Calculated properties

DFT-r2SCAN gives the (010) surface plane of Pb₅In₃La₂ (space group Cmmm) a WF of 4.17 eV.

DFT-r2SCAN predicts that the (0001) surface plane of r-boron nitride has a surface energy per unit area of 0.06 J/m².

PBE0 predicts that yttrium molybdate (space group C2/c) has a bandgap calculated with the PBE0 hybrid functional of 5.40 eV. Experimentally, Y2Mo3O12 (phase not stated) has an optical gap of 4.1 eV (undoped, sol-gel sample, absorbs water, optical absorption).

vdW-DF3-opt2 gives W₄In₃Se₁₁ (space group P321) a net spin moment of 0.00 μB per atom.

DD-r²SCANH with spin-orbit coupling gives K2PdTe2 (space group Immm) an offset of the lowest direct gap above the band gap computed with DD-r²SCANH of 1.00 eV.

DFT-HSE06 predicts that ZnMg₂O₃ (space group P-3m1) has a calculated band-gap energy of 5.03 eV.

DFT-HSE06 predicts that Y₃GeSi₄ (space group Amm2) has a V/N of 20.0 Å³/atom.

DFT-HSE06 predicts that CsRb₂KTe₂O₆ (space group P-3) has a calculated band-gap energy of 4.85 eV.

DFT-r2SCAN predicts that PdNi₅ (space group Cmmm) has a net spin moment of 0.69 μB per atom.

DFT-r2SCAN predicts that Co₃FeC₂ (space group Pm) has a density ρ of 7.71 g cm⁻³, a formation energy ΔEcp relative to the most competing phases of 319 meV per atom, a cohesive energy per atom of 5.43 eV atom⁻¹ and a N(EF) of 0.58 per eV per atom.

DFT-r2SCAN gives RhNiY₂Si₂ (space group Pmc2₁) a net spin moment of 0.00 μB per atom.

DFT-r2SCAN predicts that disodium disilicate (space group Aem2) has an E_f of -2.71 eV atom⁻¹. In the lab, Na2Si2O5 (phase not stated) shows a formation enthalpy of -2398 kJ/mol (298 K).

rev-vdW-DF2 predicts that Sn₂₇CdO₄₂ (space group R3) has a net spin moment of 0.00 μB per atom.

DFT-r2SCAN gives Ti₆Sc₃N₈ (space group P-31m) an E_f of -1.96 eV atom⁻¹.

DFT-HSE06 gives aluminium chromate (space group Pbcn) a calculated band-gap energy of 3.78 eV.

DFT-HSE06 predicts that AlFeCaSrO₅ (space group P2₁2₁2₁) has a calculated band-gap energy of 3.22 eV.

DFT-r2SCAN predicts that CoFeHfScSi₂ (space group Pmn2₁) has a net spin moment of 0.00 μB per atom.

r²SCAN+rVV10 predicts that the (131) surface plane of SnAg₂Ca₆Te₃ (space group C2/m) has an ionization potential (IP) of 3.68 eV.

r²SCAN+rVV10 predicts that Sn₃GeS₈ (space group P-4) has a density ρ of 3.62 g cm⁻³, a formation energy ΔEcp relative to the most competing phases of 81 meV per atom and a cohesive energy per atom of 3.67 eV atom⁻¹.

DFT-r2SCAN gives Rh₁₇Nb₄Te₄ (space group C222) a V/N of 17.3 Å³/atom.

DFT-r2SCAN predicts that Al₈Pd₃₁IrLa₄Ca₄ (space group Pmmm) has an E_f of -0.78 eV atom⁻¹.

DFT-r2SCAN predicts that IrGaPr₂O₆ (space group P2₁/c) (remark: 4f moments left out) has a net spin moment of 0.00 μB per atom.

DFT-r2SCAN gives TiAl₂Li₂Si₃O₁₂ (space group P1) an E_f of -3.04 eV atom⁻¹.

DFT-r2SCAN predicts that a neutral missing copper atom (V_Cu) in AlCuSi₂P₄ (space group I-4) has a change in net magnetic moment per vacancy of 0.00 μB.

DFT-r2SCAN gives MnLi₃₁PO₇Cl₁₆ (space group P4mm) a V/N of 14.2 Å³/atom.

DFT-HSE06 gives GaIn₄As₅ (space group I-4) a calculated direct band gap of 0.50 eV, a calculated fundamental gap including spin–orbit effects of 0.37 eV, a density ρ of 5.50 g cm⁻³ and a formation energy ΔEcp relative to the most competing phases of 7 meV per atom. In the lab, In0.8Ga0.2As (alloy, zinc blende, F-43m) shows a band gap of 0.55 eV (film, 77 K, photoluminescence) and a band gap of 0.56 eV (film, 77 K, photoluminescence).

DFT-r2SCAN predicts that BiBTeO₅ (space group P-1) has a bulk modulus of 42 GPa.

DFT-r2SCAN predicts that the (110) surface of Zn4(O2)(SeO4)3 (space group I-4) has a surface energy per unit area of 0.32 J/m².

r²SCAN+rVV10 gives Be₂ZnO₃ (space group Imm2) a V/N of 8.2 Å³/atom.

DFT-r2SCAN gives CsCl-type RhSc a shear modulus of 63 GPa and a Young modulus of 167 GPa.

DFT-r2SCAN gives the (001) surface plane of Si₃₉C₄₁ (space group I-4m2) a surface energy per unit area of 3.14 J/m².

r²SCAN+rVV10 predicts that Ga₆CuCa (space group P4/mmm) has a density ρ of 6.01 g cm⁻³, a formation energy ΔEcp relative to the most competing phases of -9 meV per atom, a cohesive energy per atom of 3.38 eV atom⁻¹ and a N(EF) of 0.21 per eV per atom.